First-principles data

Crystal & Symmetry & System & Functional & Remark & Result & observed \\
\hline
TaWCo₄ & F4̄3m & - & DFT (PBE) & - & computed band gap 0.00 eV & - \\
TaNbCo₆ & P6̄m2 & - & PW91 & - & density of states within about 0.2 eV of the Fermi level 0.975 states/eV per atom & - \\
Nb₂S₅ & P2/m & - & DFT (PBEsol) & - & density of states within about 0.2 eV of the Fermi level 0.580 states/eV per atom & - \\
Cs₂LiGaCl₆ & R3̄m & - & DFT (PBE) & - & hole mass (harmonic mean over directions) 1.658 m_e & - \\
SbVSe₄ & P6̄m2 & under biaxial strain of +2% in the (112̄0) plane & PBE+D3(BJ) & - & net moment 0.16 μB per atom & - \\
AsSbSeTe2 & - & sheet & DFT (PBE) & - & computed smallest direct gap 0.886 eV & - \\
TaHfN₂ & P4/mmm & - & DFT (PBE) & doubtful & density of states within about 0.2 eV of the Fermi level 0.373 states/eV per atom & - \\
InGa₂AsSb₂ & P3m1 & [0001], [11̄00] shear strain component = +0.75% & DFT (PBEsol) & - & mean distance to the nearest neighbour 2.617 Å; shortest distance from As to its first shell of neighbours 2.585 Å; longest distance from As to its first shell of neighbours 2.624 Å & - \\
Os & P63/mmc & +3% biaxial strain in the (11-20) plane & SevenNet-l3i5 (machine-learned potential) & - & energy relative to the unstrained cell 42.23 meV/atom; mean in-plane stress, positive in tension 15.45 GPa & - \\
Ba₂Bi₂Te₅ & P3̄m1 & - & r²SCAN+rVV10 & - & lowest optical phonon at the zone centre (negative if imaginary) -48.68 cm⁻¹ & - \\
stishovite (silicon dioxide) & - & - & GW (G0W0@PBE) & - & computed band gap 7.86 eV & optical gap = 8.75 eV (single crystal, 290 K, optical absorption threshold) \\
CuAu-ordered InGaP₂ & - & - & DFT (PBEsol) & - & energy of formation -0.29 eV per atom & - \\
InGa₅Te₆ & - & 2D form & DFT (PBEsol) & - & hole mass (harmonic mean over directions) 0.351 m_e & - \\
aluminium hydride (AlH₃) & R3̄c & at 1.5 GPa & WC & - & lowest optical phonon at the zone centre (negative if imaginary) 275.2 cm⁻¹ & - \\
TaWMo2As4 & Pmm2 & - & DFT (PBE) & - & energy of formation -0.20 eV per atom & - \\
TiMo₆Al & Pm3̄ & uniaxially strained by -3% along [111] & RPBE & - & volume 15.8 Å³ per atom & - \\
hafnium titanate (HfTiO₄) & P6₃ & - & DFT (PBEsol) & - & volume 26.9 Å³ per atom & - \\
AuCuSb & P4/nmm & - & PW91 & - & density of states within about 0.2 eV of the Fermi level 0.329 states/eV per atom & - \\
Cs₂PbO₃ & Cmcm & under biaxial strain of +2% in the (001) plane & HSE06@PBE & - & computed smallest direct gap 2.844 eV & - \\
Sr2InNbO6 & P4/mmm & - & DFT (r2SCAN) & doubtful & mean electron mass 0.48 electron masses & - \\
trigonal tellurium & - & under biaxial strain of +1% in the (0001) plane & DFT (PBE) & doubtful: the gap is so narrow that the bands may be inverted & mean electron mass 0.06 electron masses & unstrained Te (P3121): electron mass = 0.08 m_e \\
tetragonal ZrOS & P4/nmm & -1% uniaxial strain along [110] & DFT (r2SCAN) & - & lowest optical phonon at the zone centre (negative if imaginary) 166.0 cm⁻¹ & - \\
6H-zinc(II) sulfide & P6₃mc & under biaxial strain of -0.8% in the (0001) plane & DFT-LDA & - & computed smallest direct gap 2.355 eV & unstrained ZnS (6H, P63mc): band gap = 3.84 eV \\
TaAsCl & - & sheet, +3.2% uniaxial strain along a shortest lattice vector & DFT (r2SCAN) & doubtful: the cells may differ in a second way, such as a distortion that only some of them made, so their differences needn't come from the stated change & work function 5.42 eV & - \\